First-principles data

formula	symmetry	case	functional	remark	ω_max(Γ) [1/cm]	lab value
trigonal Cd₄HgZnSe₆	#156	-	MACE-MPA-0 (machine-learned potential)	without LO-TO splitting	198	-
tetragonal FeNiSi₂	#123	-	HSE06 hybrid DFT	without LO-TO splitting	364	-
rhombohedral GaAl₃P₂Sb₂	#160	-	SevenNet-0 (machine-learned potential)	without LO-TO splitting	419	-
Sc4Zn3Ga	R-3m	-	DFT (PBEsol)	without LO-TO splitting	231	-
tetragonal Zr₂AuZn	#139	-	DFT (PBEsol)	without LO-TO splitting	220	-
trigonal Zn₂Hg₂SeTe₃	#156	(101̄0) in-plane biaxial strain of -1.6%	PET-MAD-S 1.6 (machine-learned potential)	without LO-TO splitting	195	-
CuAgCoBr4	I-4	+3% uniaxial strain along [110]	PBE0	without LO-TO splitting	234	-
trigonal La₂H₂ClI₃	#156	-	rVV10	without LO-TO splitting	927	-
orthorhombic CoMo₃	#71	[001] axis strained uniaxially by -0.5%	SevenNet-l3i5 (machine-learned potential)	without LO-TO splitting	223	-
cubic LaPdAs	#216	-	AM05	without LO-TO splitting	157	-
zinc-blende mercury(II) telluride	-	(001) in-plane biaxial strain of -2.4%	r2SCAN meta-GGA	without LO-TO splitting	109	HgTe (zinc blende, F-43m): highest zone-centre phonon 116 cm⁻¹ (film, 1.5 K, resonant Raman scattering)
F	C2/m	at 1.5 GPa	optB86b-vdW	without LO-TO splitting	955	-